Simulation summary

PtAg2Cu in Cmmm was studied in HSE06, where its transverse speed of sound in a polycrystal equals 1.853 km/s and its elastic Debye temperature equals 248.2 K. LuSbI6 in C2 was studied in rVV10, where its volume equals 41.5 Å³ per atom. Within HSE06, ordered Ge0.6Si0.4 in R-3m ((0001) biaxial strain, ε = +1.5%) is found to have a calculated smallest direct gap of 1.001 eV, an energy relative to the unstrained cell of 6.024 meV/atom and a mean in-plane stress, positive in tension of 2.885 GPa. Within SevenNet-0 (machine-learned potential), InNbO4 in F-43m (at the lattice parameters of YNbO4) (remark: without LO-TO splitting) is found to have a highest zone-center phonon of 870 cm⁻¹. In the lab, unstrained InNbO4 (P2/c) shows a highest zone-centre phonon of 817 cm⁻¹ (powder, Raman spectroscopy). Within evGW0@r2SCAN, K4Pd2S3O3 in Cm is found to have a calculated band gap of 1.64 eV. CaAu2AgZn2 in P-3m1 (-2% biaxial strain in the (0001) plane) was studied in MACE-MPA-0 (machine-learned potential) (remark: without LO-TO splitting), where its highest zone-center phonon equals 173 cm⁻¹. Within PBEsol, SrIr2In2 in I4/mmm is found to have a lowest optical phonon at the zone centre (negative if imaginary) of 75.47 cm⁻¹. TeO2 in Fdd2 (+3% biaxial strain in (001), no Poisson relaxation) was studied in rVV10, where its calculated band gap equals 2.90 eV. Experiment gives unstrained TeO2 (amorphous) an optical gap of 3.79 eV (UV optical absorption).